Computed values

- Ga3Te2S, 2D form: PBEsol mean distance to the nearest neighbour 2.465 Å, height between the outermost atoms 5.563 Å, lattice constant a 3.923 Å, lattice constant b 22.66 Å, mean distance from S to its 3 nearest neighbours 2.388 Å
- ordered W0.5Mo0.5Te2 [Cm, No. 8], 2D form, thickness 1 layer: PBE+D3(BJ) calculated smallest direct gap 1.169 eV
- C38-type manganese aluminum germanide: PBEsol lattice constant a 3.860 Å, lattice constant c 5.831 Å; vs experiment: a = 3.91, c = 5.943 Å (tetragonal, X-ray diffraction)
- Al3CuNiIr [P4mm, No. 99]: PBE formation energy -0.6 eV/atom
- CdTi2 [I4/mmm, No. 139], (110) facet, d_slab = 6.1 Å: PBE mean distance to the nearest neighbour 2.812 Å, distance between the film's outermost nuclei 4.378 Å, shortest distance between two atoms 2.727 Å
- La2TeI2 [R-3m, No. 166]: r²SCAN+D3(BJ) density of states within about 0.2 eV of the Fermi level 0.456 states/eV per atom
- ScBi2SbTe6 [Cm]: PBE calculated widest gap near the Fermi level 0.447 eV, calculated gap between filled and empty levels 0.447 eV
- TaScBa2S6 [R-3, No. 148]: PBEsol calculated band gap 0.7 eV
- Cd4RbAs3 [R-3m, No. 166]: PBE density of states within about 0.4 eV of the Fermi level 0.076 states/eV per atom
- BiSbSeTe2 [P2/m], sheet, 2 layers: rev-vdW-DF2 electron affinity 4.8 eV
- 6H-lead iodide: PET-OMat-S+D3(BJ) (machine-learned potential) volume 42 Å³/atom; vs experiment: volume = 41.84 Å³/atom (diffraction)
- ordered CsK0.5Rb0.5S3 [Cm, No. 8], (010) facet, d_slab = 7.6 Å: HSE06@PBE calculated band gap 2.8 eV
- LiAlSi [P4/nmm], (001) surface, 6.6 Å film: rev-vdW-DF2 work function 3.5 eV
- Ga5PAs4 [R3m], (11-20) surface, 6.0 Å film: r²SCAN+D3(BJ)-ATM (remark: doubtful: it includes the strain energy of another functional's geometry) surface energy 0.9 J/m2
- CuNa3K2Sb2 [R3m, No. 160]: SevenNet-0 (machine-learned potential) volume 30 Å³/atom
- MgCaS2 [R-3m, No. 166]: PBEsol formation energy -1.8 eV/atom
- Ru2NbTi [P4/mmm, No. 123], (110) facet, d_slab = 6.6 Å: PBE surface energy 2.3 J/m2
- NiCo3Si8 [Cmmm, No. 65], neutral O interstitial (O_i), 24-atom supercell, referenced to the pure elements: AM05 (remark: doubtful: it includes the strain energy of another functional's geometry) formation energy -0.5 eV
- 1T-hafnium disulfide, 2D form, 2-layer: MS2 ionization energy 6.6 eV
- Pb2CGe [R3m, No. 160]: SevenNet-l3i5 (machine-learned potential) elastic constant C44 7.90 GPa
- beta-cobalt, neutral interstitial Co (Co_i), 27-site supercell: PBEsol (remark: doubtful) density of states within about 0.4 eV of the Fermi level 1.107 states/eV per atom, net spin moment of the cell 43.28 μB
- marcasite-type FeSe2 [Pnnm], neutral Se-on-Fe antisite, 24-atom cell: r2SCAN mean outward shift of the defect site's first shell of neighbours 0.208 Å, largest shift of a host atom 0.234 Å
- Al2RuBiO6 [R3, No. 146]: vdW-DF-cx largest spin moment on one atom 0.744 μB
- chromium(III) fluoride (CrF3) [R-3c, No. 167], Ni-for-Cr substitution (Ni_Cr), site fraction 1/8: PBEsol substitution energy 3.7 eV
- I-copper tungsten sulfide [I-42m, No. 121], 2D form, 2-layer: rev-vdW-DF2 cleavage energy 0.3 J/m2
- M'-type yttrium tantalate, (010) facet, d_slab = 5.5 Å: PBE0@PBE electron affinity 1.9 eV
- AlOCl [Pmmn], sheet, 1 layer: r²SCAN+D3(BJ) electron affinity 1.3 eV
- GaIn2Se2S, 2D form: PBE formation energy -0.5 eV/atom
- TiGeSi2N4O2 [P1, No. 1]: PBE static dielectric constant 8
- Al3Ga2NP4 [Cm, No. 8], (010) facet, d_slab = 5.6 Å: HSE06@PBE electron affinity 4.6 eV
- ordered PtGe0.5Si0.5 [Pmc21, No. 26]: PBEsol lattice constant a 3.654 Å, lattice constant b 6.005 Å, lattice constant c 5.653 Å, density 13.14 g/cm³, mean distance to the nearest neighbour 2.434 Å, shortest distance between two atoms 2.395 Å
- Al2PAs [R3m]: LDA calculated band gap 1.3 eV